Relaxed structures from a DFT study of Sn on Te's site in Bi2Te3 (R-3m)

They can include metastable forms and reference structures, such as a clean host or a free molecule. Learned potentials proposed many of the starting structures, and made any amorphous part.

A periodic cell (Bi20SnTe29, charge -2), relaxed in r2SCAN+rVV10:
50
Lattice="-10.9873 3.8061 0 -2.1975 6.3435 -10.4599 -2.1975 -8.8809 -10.4599" pbc="T T T"
Bi -13.264 0.024 -19.004
Bi -8.817 -0.055 -18.816
Te -13.218 2.472 -17.183
Te -11 -1.34 -17.098
Te -6.611 -1.329 -17.107
Te -8.812 2.49 -17.109
Te -8.764 -2.46 -14.303
Te -4.363 -2.506 -14.279
Te -10.972 1.298 -14.265
Te -6.549 1.347 -14.275
Te -13.162 5.089 -14.282
Te -13.168 -2.513 -14.223
Bi -6.615 -3.779 -12.576
Bi -11.012 3.833 -12.551
Bi -13.197 0.003 -12.512
Bi -8.769 -0.005 -12.532
Bi -4.359 0.036 -12.547
Bi -6.591 3.829 -12.502
Bi -11.055 -3.833 -12.421
Bi -13.146 7.776 -12.388
Te -8.768 -5.087 -10.474
Te -4.424 -5.052 -10.456
Te -10.982 -1.264 -10.463
Te -6.587 -1.266 -10.473
Te -2.198 -1.268 -10.464
Te -8.795 2.535 -10.46
Te -4.399 2.533 -10.469
Te -10.961 6.321 -10.474
Te -6.615 6.358 -10.456
Bi -2.239 -6.519 -8.558
Bi -4.333 5.102 -8.509
Bi -8.792 -2.564 -8.427
Bi -4.369 -2.568 -8.373
Bi -11.027 1.231 -8.377
Bi -6.612 1.272 -8.4
Bi -2.187 1.267 -8.414
Bi -8.768 5.049 -8.357
Te -8.83 -0.077 -6.658
Te -4.412 -0.027 -6.663
Te -11.018 3.778 -6.651
Te -2.215 3.783 -6.709
Te -2.221 -3.821 -6.645
Te -6.619 3.73 -6.629
Te -6.57 -1.222 -3.818
Te -8.773 2.6 -3.827
Te -4.384 2.609 -3.834
Te -2.164 -1.202 -3.749
Bi -6.57 1.323 -2.117
Bi -2.12 1.244 -1.93
Sn -0.001 -0.003 -0.007

A periodic cell (Bi20SnTe29), relaxed in r2SCAN+rVV10:
50
Lattice="-10.9873 3.8061 0 -2.1975 6.3435 -10.4599 -2.1975 -8.8809 -10.4599" pbc="T T T"
Bi -13.25 0.032 -18.925
Bi -8.844 -0.044 -18.807
Te -11.02 -1.349 -17.062
Te -13.214 2.497 -17.063
Te -8.828 2.492 -17.102
Te -6.675 -1.316 -17.008
Te -13.174 -2.508 -14.252
Te -8.774 -2.478 -14.307
Te -13.168 5.121 -14.267
Te -4.366 -2.463 -14.246
Te -10.994 1.321 -14.25
Te -6.611 1.304 -14.238
Bi -13.159 7.668 -12.623
Bi -11.034 -3.867 -12.505
Bi -6.624 -3.782 -12.544
Bi -13.209 0.003 -12.49
Bi -8.839 -0.035 -12.525
Bi -4.431 0.041 -12.474
Bi -10.969 3.826 -12.486
Bi -6.604 3.828 -12.53
Sn -2.204 -8.856 -10.451
Te -6.61 -1.259 -10.454
Te -2.213 -1.264 -10.457
Te -8.799 2.54 -10.461
Te -4.362 2.614 -10.473
Te -10.997 6.388 -10.47
Te -6.629 6.356 -10.468
Te -8.779 -5.072 -10.445
Te -4.412 -5.111 -10.444
Te -11.047 -1.333 -10.437
Bi -8.805 -2.547 -8.385
Bi -4.44 -2.543 -8.417
Bi -10.976 1.243 -8.438
Bi -6.57 1.318 -8.383
Bi -2.198 1.285 -8.422
Bi -8.782 5.07 -8.363
Bi -4.367 5.159 -8.422
Bi -2.255 -6.373 -8.277
Te -8.799 -0.024 -6.674
Te -4.416 -0.038 -6.661
Te -11.042 3.743 -6.668
Te -2.233 3.791 -6.667
Te -2.241 -3.821 -6.632
Te -6.629 3.76 -6.611
Te -2.196 -1.22 -3.855
Te -8.737 2.601 -3.906
Te -4.389 2.63 -3.85
Te -6.584 -1.212 -3.807
Bi -6.566 1.326 -2.11
Bi -2.162 1.26 -2.001

A periodic cell (Bi20SnTe29, atomic moments summing to 1.1 μB), relaxed in r2SCAN+rVV10:
50
Lattice="-10.9873 3.8061 0 -2.1975 6.3435 -10.4599 -2.1975 -8.8809 -10.4599" pbc="T T T"
Bi -13.238 -0.03 -18.821
Bi -8.817 -0.018 -18.848
Te -11.005 -1.326 -17.107
Te -6.668 -1.323 -17.05
Te -13.233 2.488 -17.082
Te -8.827 2.494 -17.106
Te -13.177 -2.456 -14.308
Te -8.778 -2.471 -14.261
Te -10.984 1.328 -14.26
Te -6.591 1.328 -14.25
Te -13.179 5.118 -14.268
Te -4.396 -2.473 -14.248
Bi -11.079 -3.815 -12.52
Bi -6.626 -3.755 -12.497
Bi -13.201 0.03 -12.509
Bi -8.815 0.002 -12.518
Bi -4.409 0.048 -12.502
Bi -10.995 3.839 -12.514
Bi -6.595 3.836 -12.522
Bi -13.16 7.705 -12.537
Sn -2.209 -8.872 -10.457
Te -4.406 -5.077 -10.458
Te -6.614 -1.263 -10.454
Te -2.211 -1.261 -10.456
Te -8.796 2.546 -10.458
Te -4.381 2.578 -10.464
Te -11.003 6.363 -10.454
Te -6.568 6.366 -10.466
Te -8.841 -5.081 -10.446
Te -11.028 -1.294 -10.449
Bi -2.249 -6.421 -8.375
Bi -8.814 -2.553 -8.39
Bi -4.413 -2.555 -8.397
Bi -10.999 1.236 -8.41
Bi -6.594 1.284 -8.394
Bi -2.206 1.256 -8.403
Bi -8.782 5.042 -8.414
Bi -4.329 5.101 -8.398
Te -8.818 -0.043 -6.662
Te -4.424 -0.041 -6.655
Te -11.012 3.758 -6.665
Te -6.628 3.757 -6.652
Te -2.23 -3.834 -6.644
Te -2.233 3.742 -6.608
Te -8.742 2.606 -3.864
Te -6.581 -1.21 -3.805
Te -2.178 -1.204 -3.828
Te -4.403 2.611 -3.805
Bi -6.592 1.304 -2.066
Bi -2.17 1.316 -2.092

A periodic cell (Bi20SnTe29, charge +2), relaxed in r2SCAN+rVV10:
50
Lattice="-10.9873 3.8061 0 -2.1975 6.3435 -10.4599 -2.1975 -8.8809 -10.4599" pbc="T T T"
Bi -8.761 0.037 -18.891
Bi -13.168 -0.028 -18.77
Te -10.993 -1.278 -17.188
Te -8.778 2.473 -17.085
Te -6.694 -1.285 -16.934
Te -13.109 2.441 -16.93
Te -13.009 -2.388 -14.448
Te -4.373 -2.494 -14.194
Te -6.613 1.241 -14.188
Te -10.91 1.286 -14.192
Te -13.172 5.118 -14.214
Te -8.801 -2.536 -14.134
Bi -11.091 -3.809 -12.578
Bi -6.579 3.809 -12.584
Bi -13.219 7.604 -12.599
Bi -6.605 -3.845 -12.489
Bi -13.136 0.04 -12.479
Bi -10.948 3.825 -12.467
Bi -8.8 -0.024 -12.389
Bi -4.413 0.014 -12.407
Te -6.351 6.409 -10.56
Sn -3.325 -8.156 -10.494
Te -8.745 2.563 -10.476
Te -11.041 6.409 -10.49
Te -4.25 -5.263 -10.434
Te -8.829 -5.095 -10.444
Te -11.04 -1.365 -10.367
Te -6.562 -1.351 -10.403
Te -13.166 2.512 -10.437
Te -4.39 2.604 -10.439
Bi -2.199 1.271 -8.454
Bi -8.773 5.055 -8.496
Bi -8.779 -2.573 -8.356
Bi -10.952 1.222 -8.401
Bi -6.583 1.245 -8.429
Bi -4.35 -2.565 -8.318
Bi -4.387 5.097 -8.148
Bi -2.132 -6.385 -8.046
Te -8.775 -0.051 -6.657
Te -4.404 -0.049 -6.658
Te -6.736 3.739 -6.676
Te -10.942 3.792 -6.741
Te -2.197 3.721 -6.569
Te -2.151 -3.791 -6.5
Te -2.158 -1.373 -4.085
Te -4.642 2.738 -4.025
Te -6.585 -1.234 -3.813
Te -8.793 2.557 -3.837
Bi -2.209 1.296 -2.794
Bi -6.601 1.325 -2.109

A periodic cell (Bi20SnTe29, charge -1, atomic moments summing to 0.6 μB), relaxed in r2SCAN+rVV10:
50
Lattice="-10.9873 3.8061 0 -2.1975 6.3435 -10.4599 -2.1975 -8.8809 -10.4599" pbc="T T T"
Bi -13.248 0.026 -18.962
Bi -8.82 -0.049 -18.817
Te -11 -1.345 -17.081
Te -6.637 -1.332 -17.064
Te -13.211 2.481 -17.127
Te -8.817 2.491 -17.116
Te -8.766 -2.455 -14.318
Te -4.358 -2.477 -14.27
Te -10.976 1.317 -14.267
Te -6.57 1.336 -14.267
Te -13.154 5.124 -14.269
Te -13.166 -2.508 -14.24
Bi -6.618 -3.774 -12.574
Bi -11.033 -3.839 -12.472
Bi -13.197 0.006 -12.511
Bi -8.796 -0.006 -12.541
Bi -4.39 0.042 -12.521
Bi -10.981 3.833 -12.524
Bi -6.588 3.834 -12.521
Bi -13.147 7.726 -12.51
Sn -2.2 -8.872 -10.464
Te -8.768 -5.082 -10.466
Te -4.414 -5.077 -10.459
Te -11.005 -1.29 -10.461
Te -6.592 -1.259 -10.467
Te -2.199 -1.265 -10.468
Te -8.792 2.534 -10.458
Te -4.381 2.568 -10.472
Te -10.969 6.353 -10.475
Te -6.618 6.355 -10.465
Bi -4.352 5.119 -8.468
Bi -2.237 -6.435 -8.412
Bi -8.793 -2.559 -8.417
Bi -4.405 -2.556 -8.412
Bi -10.991 1.237 -8.42
Bi -6.588 1.291 -8.388
Bi -2.188 1.276 -8.419
Bi -8.768 5.057 -8.355
Te -2.227 -3.846 -6.662
Te -8.815 -0.059 -6.671
Te -4.407 -0.041 -6.665
Te -11.027 3.754 -6.664
Te -2.22 3.786 -6.694
Te -6.619 3.737 -6.612
Te -8.746 2.61 -3.873
Te -4.385 2.626 -3.851
Te -6.566 -1.215 -3.822
Te -2.174 -1.205 -3.806
Bi -6.566 1.325 -2.123
Bi -2.141 1.256 -1.976

A periodic cell (Bi20SnTe29, charge +1, atomic moments summing to 0.6 μB), relaxed in r2SCAN+rVV10:
50
Lattice="-10.9873 3.8061 0 -2.1975 6.3435 -10.4599 -2.1975 -8.8809 -10.4599" pbc="T T T"
Bi -8.762 -0.024 -18.889
Bi -13.184 0.007 -18.775
Te -11.031 -1.296 -17.179
Te -8.764 2.461 -17.097
Te -6.659 -1.339 -16.997
Te -13.061 2.441 -16.907
Te -13.164 -2.448 -14.345
Te -8.813 5.112 -14.274
Te -8.745 -2.529 -14.188
Te -4.35 -2.498 -14.208
Te -10.918 1.269 -14.186
Te -6.596 1.267 -14.212
Te -13.173 5.138 -14.242
Bi -6.623 3.813 -12.555
Bi -13.236 7.646 -12.634
Bi -6.615 -3.81 -12.516
Bi -13.152 -0.007 -12.469
Bi -10.972 3.816 -12.474
Bi -11.154 -3.811 -12.447
Bi -8.782 -0.063 -12.435
Bi -4.41 0.017 -12.443
Sn -2.615 -8.26 -10.469
Te -8.795 2.542 -10.467
Te -4.401 2.6 -10.477
Te -11.067 6.432 -10.5
Te -6.604 6.377 -10.533
Te -4.168 -5.423 -10.422
Te -8.819 -5.078 -10.444
Te -10.992 -1.319 -10.38
Te -6.548 -1.348 -10.421
Te -13.179 2.515 -10.439
Bi -8.804 5.063 -8.525
Bi -4.368 5.19 -8.452
Bi -8.748 -2.563 -8.351
Bi -4.352 -2.584 -8.351
Bi -10.973 1.256 -8.365
Bi -6.595 1.306 -8.421
Bi -2.215 1.287 -8.448
Bi -2.075 -6.381 -8.024
Te -4.427 -0.065 -6.692
Te -11.004 3.802 -6.703
Te -6.692 3.802 -6.724
Te -2.257 3.781 -6.659
Te -8.775 -0.023 -6.65
Te -2.174 -3.764 -6.483
Te -2.239 -1.302 -4.017
Te -4.557 2.655 -3.976
Te -8.823 2.625 -3.849
Bi -2.326 1.249 -2.456
Bi -6.659 1.32 -2.107

A periodic cell (Bi20SnTe29, charge +4), relaxed in r2SCAN+rVV10:
50
Lattice="-10.9873 3.8061 0 -2.1975 6.3435 -10.4599 -2.1975 -8.8809 -10.4599" pbc="T T T"
Bi -8.73 0.067 -18.881
Bi -13.116 -0.002 -18.769
Te -10.985 -1.253 -17.161
Te -13.147 2.527 -17.041
Te -6.632 -1.211 -16.931
Te -13.035 -2.363 -14.371
Te -13.119 4.993 -14.405
Te -4.369 -2.502 -14.266
Te -6.642 1.245 -14.3
Te -10.914 1.334 -14.267
Te -8.785 -2.502 -14.166
Bi -12.924 7.434 -12.799
Bi -10.914 -3.756 -12.565
Bi -4.397 -0.01 -12.583
Bi -6.705 3.727 -12.623
Bi -8.81 0.049 -12.455
Bi -13.107 0.107 -12.512
Bi -10.945 3.803 -12.511
Bi -6.548 -3.73 -12.41
Sn -3.798 5.395 -10.946
Te -4.332 -5.06 -10.483
Te -13.18 2.598 -10.469
Te -4.376 2.56 -10.508
Te -10.932 6.369 -10.456
Te -6.527 6.354 -10.478
Te -8.779 -5.09 -10.447
Te -11.027 -1.322 -10.441
Te -6.557 -1.238 -10.443
Te -8.794 2.54 -10.445
Bi -8.814 5.05 -8.463
Bi -8.767 -2.544 -8.413
Bi -4.392 -2.477 -8.381
Bi -6.578 1.244 -8.374
Bi -10.982 1.266 -8.437
Bi -2.157 1.272 -8.402
Bi -2.139 -6.292 -8.243
Bi -4.356 5.083 -7.847
Te -6.591 -3.814 -6.66
Te -8.799 -0.023 -6.692
Te -10.987 3.766 -6.682
Te -2.2 -3.823 -6.603
Te -4.376 -0.03 -6.631
Te -6.667 3.761 -6.581
Te -2.11 3.715 -6.469
Te -6.579 -1.219 -3.873
Te -8.645 2.58 -3.919
Te -4.365 2.689 -3.874
Te -2.136 -1.254 -3.664
Bi -2.132 1.684 -2.249
Bi -6.528 1.269 -2.123

A periodic cell (Bi20SnTe29, charge +3, atomic moments summing to 0.6 μB), relaxed in r2SCAN+rVV10:
50
Lattice="-10.9873 3.8061 0 -2.1975 6.3435 -10.4599 -2.1975 -8.8809 -10.4599" pbc="T T T"
Bi -8.722 0.054 -18.894
Bi -13.12 -0.026 -18.747
Te -10.962 -1.273 -17.164
Te -13.137 2.522 -17.039
Te -6.604 -1.107 -16.879
Te -13.139 5.069 -14.363
Te -13.035 -2.432 -14.343
Te -10.925 1.331 -14.263
Te -6.611 1.306 -14.278
Te -8.75 -2.509 -14.168
Te -4.362 -2.476 -14.248
Bi -13.153 7.602 -12.799
Bi -10.905 -3.758 -12.568
Bi -4.389 0.02 -12.578
Bi -6.609 3.848 -12.639
Bi -13.126 0.046 -12.511
Bi -8.792 0.059 -12.484
Bi -10.951 3.844 -12.52
Bi -6.516 -3.78 -12.396
Te -4.309 -5.133 -10.492
Te -11.009 -1.316 -10.455
Te -6.553 -1.246 -10.46
Te -13.173 2.594 -10.477
Te -8.759 2.582 -10.497
Te -4.367 2.674 -10.49
Te -10.995 6.411 -10.492
Te -6.441 6.351 -10.514
Te -8.761 -5.109 -10.449
Sn -3.59 5.511 -10.39
Bi -4.39 -2.539 -8.457
Bi -10.954 1.272 -8.48
Bi -2.187 1.265 -8.457
Bi -8.822 5.059 -8.496
Bi -8.767 -2.561 -8.42
Bi -6.607 1.248 -8.381
Bi -2.132 -6.319 -8.276
Bi -4.384 5.074 -7.562
Te -6.584 -3.828 -6.683
Te -2.172 -3.842 -6.671
Te -8.807 -0.042 -6.707
Te -4.4 -0.04 -6.692
Te -10.999 3.776 -6.732
Te -6.881 3.653 -6.528
Te -2.029 3.675 -6.431
Te -2.184 -1.237 -4.003
Te -6.577 -1.205 -3.876
Te -8.712 2.589 -3.893
Te -4.361 2.663 -3.881
Bi -2.149 1.354 -2.35
Bi -6.563 1.293 -2.14

A periodic cell (Bi20SnTe29, charge -2), relaxed in r2SCAN+rVV10 with forces of up to 0.10 eV/Å left:
50
Lattice="-10.9873 3.8061 0 -2.1975 6.3435 -10.4599 -2.1975 -8.8809 -10.4599" pbc="T T T"
Te -4.39 -2.522 -20.89
Bi -13.119 0.039 -18.866
Bi -8.752 0.016 -18.863
Te -10.987 -1.299 -17.112
Te -6.608 -1.324 -17.058
Te -13.254 2.473 -17.021
Sn -4.391 -2.532 -14.688
Te -13.141 -2.489 -14.263
Te -8.76 -2.468 -14.268
Te -10.956 1.336 -14.253
Te -6.594 1.308 -14.249
Te -13.191 5.108 -14.223
Te -8.758 5.123 -14.216
Bi -6.462 -3.697 -12.691
Bi -4.455 -0.209 -12.706
Bi -13.304 0.099 -12.711
Bi -10.95 -3.781 -12.481
Bi -8.807 0.013 -12.483
Bi -11.013 3.828 -12.477
Bi -6.577 3.809 -12.49
Bi -13.194 7.596 -12.48
Te -4.373 -5.066 -10.452
Te -8.747 -5.073 -10.446
Te -11.009 -1.275 -10.423
Te -6.633 -1.3 -10.409
Te -2.204 -1.261 -10.441
Te -8.789 2.54 -10.438
Te -4.397 2.554 -10.39
Te -10.979 6.346 -10.435
Te -6.578 6.347 -10.433
Bi -2.223 -6.385 -8.362
Bi -4.42 -2.564 -8.394
Bi -8.858 -2.541 -8.441
Bi -11.023 1.234 -8.414
Bi -6.596 1.227 -8.405
Bi -2.199 1.248 -8.411
Bi -4.369 4.993 -8.395
Bi -8.776 5.064 -8.366
Te -6.622 -3.841 -6.665
Te -8.821 -0.051 -6.662
Te -4.414 -0.052 -6.652
Te -11.006 3.746 -6.651
Te -2.229 -3.854 -6.634
Te -6.612 3.755 -6.626
Te -2.167 3.769 -6.627
Te -2.165 -1.216 -3.767
Te -8.768 2.578 -3.763
Te -4.35 2.586 -3.809
Bi -6.556 1.309 -2.027
Bi -2.173 1.319 -2.036

A periodic cell (Bi20SnTe29), relaxed in r2SCAN+rVV10:
50
Lattice="-10.9873 3.8061 0 -2.1975 6.3435 -10.4599 -2.1975 -8.8809 -10.4599" pbc="T T T"
Bi -8.8 0.044 -18.922
Bi -13.113 0.065 -18.824
Te -10.969 -1.309 -17.116
Te -6.642 -1.249 -17.053
Te -13.209 2.502 -17.078
Te -8.834 2.458 -17.134
Sn -4.378 -2.626 -14.771
Te -13.124 -2.547 -14.299
Te -8.797 -2.5 -14.271
Te -10.958 1.323 -14.272
Te -6.594 1.321 -14.266
Te -13.178 5.129 -14.255
Bi -13.287 -0.014 -12.825
Bi -6.521 -3.762 -12.694
Bi -10.955 -3.805 -12.476
Bi -8.815 0.016 -12.499
Bi -4.456 0.132 -12.51
Bi -10.987 3.851 -12.49
Bi -6.613 3.864 -12.519
Bi -13.155 7.653 -12.519
Te -4.368 -5.07 -10.458
Te -4.399 2.445 -10.54
Te -8.767 -5.075 -10.449
Te -11.004 -1.258 -10.42
Te -6.601 -1.27 -10.42
Te -2.187 -1.272 -10.386
Te -8.791 2.527 -10.449
Te -11.001 6.319 -10.44
Te -6.557 6.289 -10.448
Te -2.215 6.31 -10.436
Bi -8.842 -2.513 -8.453
Bi -2.179 1.056 -8.494
Bi -2.205 -6.345 -8.41
Bi -4.449 -2.594 -8.37
Bi -10.973 1.198 -8.369
Bi -6.599 1.208 -8.393
Bi -8.785 5.057 -8.375
Bi -4.365 5.157 -8.204
Te -2.231 -3.888 -6.631
Te -8.798 -0.075 -6.616
Te -4.409 -0.074 -6.639
Te -11.019 3.731 -6.648
Te -6.615 3.753 -6.621
Te -2.187 4.048 -6.348
Te -6.58 -1.206 -3.807
Te -2.166 -1.203 -3.798
Te -8.739 2.592 -3.76
Te -4.376 2.574 -3.786
Bi -6.566 1.278 -2.024
Bi -2.184 1.285 -2.017

A periodic cell (Bi20SnTe29, charge +2), relaxed in r2SCAN+rVV10:
50
Lattice="-10.9873 3.8061 0 -2.1975 6.3435 -10.4599 -2.1975 -8.8809 -10.4599" pbc="T T T"
Bi -8.963 0.026 -18.992
Bi -13.143 0.074 -18.918
Te -11.026 -1.292 -17.133
Te -6.634 -1.282 -17.09
Te -13.247 2.525 -17.105
Te -8.844 2.458 -17.085
Sn -4.579 -2.54 -15.262
Te -13.167 -2.49 -14.253
Te -8.804 -2.483 -14.3
Te -11.031 1.308 -14.208
Te -6.553 1.325 -14.236
Te -13.19 5.108 -14.217
Bi -6.492 -3.737 -12.742
Bi -10.992 -3.836 -12.592
Bi -8.766 0.031 -12.524
Bi -10.98 3.852 -12.482
Bi -6.632 3.863 -12.529
Bi -13.163 7.642 -12.525
Bi -13.082 -0.13 -12.373
Bi -4.434 0.177 -12.354
Te -8.742 -5.026 -10.491
Te -11.05 -1.226 -10.525
Te -4.404 2.489 -10.492
Te -2.221 6.33 -10.459
Te -4.44 -5.067 -10.444
Te -6.633 -1.263 -10.435
Te -2.203 -1.226 -10.352
Te -8.79 2.523 -10.442
Te -11.01 6.348 -10.42
Te -6.583 6.319 -10.423
Bi -2.232 -6.327 -8.445
Bi -2.184 1.101 -8.44
Bi -6.613 1.219 -8.381
Bi -8.808 5.049 -8.388
Bi -8.712 -2.553 -8.298
Bi -4.431 -2.571 -8.344
Bi -10.971 1.254 -8.34
Bi -4.417 5.133 -8.334
Te -2.233 -3.867 -6.637
Te -8.817 -0.055 -6.592
Te -4.42 -0.057 -6.622
Te -11.013 3.748 -6.621
Te -6.612 3.767 -6.647
Te -2.209 3.944 -6.503
Te -6.595 -1.213 -3.809
Te -2.182 -1.217 -3.798
Te -8.751 2.563 -3.812
Te -4.386 2.572 -3.815
Bi -6.588 1.29 -2.053
Bi -2.223 1.279 -2.042

A periodic cell (Bi20SnTe29, charge +4), relaxed in r2SCAN+rVV10:
50
Lattice="-10.9873 3.8061 0 -2.1975 6.3435 -10.4599 -2.1975 -8.8809 -10.4599" pbc="T T T"
Bi -13.332 -0.262 -18.919
Bi -8.887 -0.082 -18.877
Te -13.222 2.486 -17.505
Te -11.093 -1.339 -17.125
Te -6.673 -1.305 -17.083
Te -8.788 2.443 -17.083
Sn -13.802 2.197 -14.744
Te -13.248 -2.476 -14.27
Te -13.154 5.024 -14.306
Te -8.801 5.058 -14.31
Te -8.827 -2.498 -14.238
Te -11.027 1.259 -14.236
Te -6.563 1.262 -14.188
Bi -11.074 -3.833 -12.639
Bi -6.623 3.842 -12.555
Bi -6.863 -3.979 -12.455
Bi -10.912 3.768 -12.468
Bi -8.672 -0.06 -12.355
Bi -13.201 7.822 -12.435
Bi -13.064 -0.183 -12.26
Bi -4.361 0.244 -12.309
Te -8.852 -5.104 -10.558
Te -4.487 -5.075 -10.461
Te -11.043 -1.339 -10.457
Te -6.552 -1.245 -10.456
Te -8.799 2.512 -10.456
Te -4.387 2.547 -10.493
Te -11.017 6.285 -10.488
Te -6.649 6.326 -10.469
Te -2.195 -1.28 -10.411
Bi -2.398 -6.25 -8.421
Bi -10.98 1.275 -8.384
Bi -8.821 5.033 -8.395
Bi -4.349 -2.572 -8.324
Bi -8.549 -2.466 -8.342
Bi -2.221 1.172 -8.335
Bi -6.583 1.273 -8.332
Bi -4.487 5.109 -8.319
Te -2.225 -3.864 -6.599
Te -4.435 -0.067 -6.605
Te -8.782 -0.036 -6.626
Te -11.028 3.738 -6.62
Te -6.658 3.78 -6.606
Te -2.31 3.766 -6.59
Te -8.819 2.547 -3.859
Te -2.2 -1.218 -3.813
Te -4.466 2.55 -3.839
Bi -6.661 1.198 -2.101
Bi -2.285 1.284 -2.084
Te -0.062 -0.026 -0.059

A periodic cell (Bi20SnTe29, charge -1, atomic moments summing to 0.6 μB), relaxed in r2SCAN+rVV10 with forces of up to 0.11 eV/Å left:
50
Lattice="-10.9873 3.8061 0 -2.1975 6.3435 -10.4599 -2.1975 -8.8809 -10.4599" pbc="T T T"
Te -4.393 -2.545 -20.904
Bi -13.118 0.04 -18.856
Bi -8.77 0.033 -18.893
Te -10.974 -1.3 -17.115
Te -6.614 -1.315 -17.081
Te -13.235 2.485 -17.059
Sn -4.363 -2.565 -14.7
Te -13.134 -2.514 -14.29
Te -8.772 -2.485 -14.278
Te -10.964 1.333 -14.266
Te -6.603 1.32 -14.27
Te -13.19 5.108 -14.241
Te -8.762 5.122 -14.231
Bi -13.286 0.032 -12.764
Bi -6.489 -3.722 -12.687
Bi -4.467 -0.108 -12.695
Bi -10.943 -3.797 -12.492
Bi -8.816 0.016 -12.494
Bi -11.01 3.833 -12.479
Bi -6.585 3.83 -12.489
Bi -13.188 7.615 -12.484
Te -8.75 -5.077 -10.458
Te -4.37 -5.066 -10.457
Te -11.012 -1.265 -10.444
Te -6.62 -1.278 -10.434
Te -2.207 -1.24 -10.416
Te -8.79 2.533 -10.444
Te -4.392 2.51 -10.432
Te -10.979 6.335 -10.436
Te -6.568 6.321 -10.446
Bi -8.85 -2.522 -8.467
Bi -2.227 -6.371 -8.383
Bi -4.428 -2.563 -8.393
Bi -11.003 1.218 -8.4
Bi -6.589 1.235 -8.398
Bi -2.194 1.189 -8.441
Bi -4.369 5.03 -8.355
Bi -8.781 5.06 -8.367
Te -6.629 -3.849 -6.684
Te -8.812 -0.065 -6.657
Te -11.011 3.738 -6.65
Te -2.238 -3.864 -6.641
Te -4.406 -0.056 -6.643
Te -6.61 3.751 -6.623
Te -2.179 3.868 -6.549
Te -2.163 -1.214 -3.776
Te -8.763 2.572 -3.766
Te -4.352 2.592 -3.81
Bi -6.559 1.293 -2.04
Bi -2.18 1.303 -2.035

A periodic cell (Bi20SnTe29, charge +1, atomic moments summing to 0.6 μB), relaxed in r2SCAN+rVV10:
50
Lattice="-10.9873 3.8061 0 -2.1975 6.3435 -10.4599 -2.1975 -8.8809 -10.4599" pbc="T T T"
Bi -8.849 0.039 -18.929
Bi -13.116 0.07 -18.904
Te -10.999 -1.29 -17.131
Te -13.233 2.505 -17.099
Te -8.865 2.485 -17.129
Te -6.606 -1.282 -17.035
Sn -4.44 -2.69 -15.024
Te -13.152 -2.514 -14.28
Te -8.818 -2.481 -14.283
Te -10.99 1.325 -14.247
Te -6.576 1.32 -14.23
Te -13.198 5.116 -14.226
Bi -6.515 -3.756 -12.743
Bi -13.238 -0.034 -12.671
Bi -10.967 -3.799 -12.506
Bi -8.804 0.027 -12.497
Bi -10.993 3.852 -12.485
Bi -6.635 3.87 -12.527
Bi -13.156 7.662 -12.525
Bi -4.437 0.193 -12.361
Te -8.748 -5.052 -10.476
Te -4.413 -5.056 -10.466
Te -11.077 -1.215 -10.496
Te -4.413 2.496 -10.495
Te -2.224 6.327 -10.452
Te -6.625 -1.264 -10.436
Te -2.203 -1.237 -10.371
Te -8.8 2.528 -10.443
Te -11.013 6.34 -10.429
Te -6.578 6.317 -10.437
Bi -2.219 -6.328 -8.432
Bi -4.447 -2.572 -8.367
Bi -8.815 -2.528 -8.413
Bi -2.178 1.095 -8.442
Bi -10.986 1.227 -8.365
Bi -6.624 1.21 -8.387
Bi -8.797 5.06 -8.386
Bi -4.396 5.152 -8.275
Te -2.244 -3.868 -6.635
Te -8.83 -0.065 -6.613
Te -4.424 -0.06 -6.632
Te -11.01 3.747 -6.631
Te -6.62 3.762 -6.64
Te -2.196 3.93 -6.489
Te -6.601 -1.214 -3.813
Te -2.182 -1.208 -3.796
Te -8.755 2.587 -3.787
Te -4.396 2.557 -3.813
Bi -6.589 1.285 -2.04
Bi -2.21 1.29 -2.03

A periodic cell (Bi20SnTe29, charge +4), relaxed in r2SCAN+rVV10:
50
Lattice="-10.9873 3.8061 0 -2.1975 6.3435 -10.4599 -2.1975 -8.8809 -10.4599" pbc="T T T"
Bi -8.985 0.091 -18.933
Bi -13.293 -0.118 -18.805
Te -6.57 -1.253 -17.45
Te -11.019 -1.32 -17.123
Te -13.192 2.477 -17.148
Te -8.76 2.453 -17.049
Sn -5.948 -1.702 -14.72
Te -13.146 -2.491 -14.25
Te -6.418 1.195 -14.283
Te -13.135 5.044 -14.257
Te -8.732 5.074 -14.267
Te -8.742 -2.503 -14.207
Te -10.935 1.281 -14.236
Bi -13.157 7.609 -12.609
Bi -11.172 -3.936 -12.502
Bi -8.685 0.088 -12.482
Bi -10.929 3.801 -12.505
Bi -12.983 -0.065 -12.37
Bi -6.569 3.98 -12.41
Bi -6.769 -4.012 -12.263
Bi -4.247 0.178 -12.265
Te -10.931 -1.223 -10.573
Te -8.877 -5.123 -10.454
Te -4.39 -5.108 -10.461
Te -8.724 2.529 -10.458
Te -4.332 2.503 -10.478
Te -10.988 6.339 -10.47
Te -6.581 6.314 -10.501
Te -2.224 6.289 -10.509
Te -6.553 -1.254 -10.422
Te -13.113 2.538 -10.376
Bi -2.013 -6.286 -8.513
Bi -4.336 -2.575 -8.389
Bi -6.581 1.188 -8.359
Bi -8.808 5.043 -8.414
Bi -2.18 1.187 -8.315
Bi -10.916 1.291 -8.327
Bi -4.439 4.945 -8.349
Bi -8.68 -2.532 -8.199
Te -2.142 -3.873 -6.669
Te -4.392 -0.09 -6.608
Te -10.976 3.76 -6.593
Te -6.632 3.759 -6.629
Te -8.761 -0.042 -6.55
Te -2.28 3.78 -6.538
Te -8.769 2.556 -3.855
Te -2.176 -1.229 -3.835
Te -4.404 2.6 -3.778
Bi -6.642 1.208 -2.091
Bi -2.203 1.285 -2.098
